Simulation summary

NaHF2 (Pnnm), neutral F vacancy, 32-atom cell, from the pure elements by r2SCAN => defect formation energy 6.54 eV
monoclinic Al3In2As5 (Cm), neutral Al_As (site 3 of 5), 30-atom cell by LDA (remark: doubtful: the moment doesn't fit the electron count, so bands are partly filled on this k-mesh) => computed widest gap near the Fermi level 0.461 eV, computed gap between filled and empty levels 0.000 eV
SrLa2S2F4 (I4/mmm), (100) surface, 8.0 Å film by HSE06 => surface energy 0.66 J/m²
monoclinic InAg2Se2S (Cc), Cd_In, 1 in 6 by PBEsol => substitution energy 0.80 eV
Sn2HgBi2 (P-1), (100) surface, 8.8 Å film by r2SCAN (remark: doubtful: it includes the strain energy of another functional's geometry) => surface energy 0.31 J/m²
tetragonal In4RhIr3 (I4/mmm), neutral In_Ir (14-fold site), 32-atom cell, from the pure elements by r2SCAN => defect formation energy 1.87 eV
2H-NiAgO2 (P63/mmc) by HSE06 => density of states within about 0.4 eV of the Fermi level 0.269 states/eV per atom, spin polarisation near the Fermi level 99.99 %, largest spin moment on one atom 1.220 μB [experimental value: NiAgO2 (2H hexagonal, charge-ordered sqrt3 x sqrt3 cell, P6322): ordered moment 1.522 μB (for Ni, 4 K, neutron powder diffraction)]
orthorhombic Al2AuTi3 (Cmmm) by r2SCAN => volume 16.1 Å³ per atom
TaV5N10 (Cm) by r2SCAN => density 5.437 g/cm³, mean distance to the nearest neighbour 1.847 Å, lattice constant a 9.640 Å, lattice constant b 3.756 Å, lattice constant c 9.715 Å, β of the conventional cell 91.54 °
tetragonal ScLa2Ge2 (P4/mbm), neutral Ge_i, 30-atom cell, from the pure elements by LDA (remark: doubtful: it includes the strain energy of another functional's geometry) => defect formation energy -0.85 eV
tetragonal Pd9VNb2 (P4/mmm), neutral B_i, 24-atom cell, from the pure elements by PBEsol => defect formation energy 1.12 eV
trigonal Al2GaN3(10-10) (P31m), 4.7 Å film by r2SCAN => surface energy 2.36 J/m²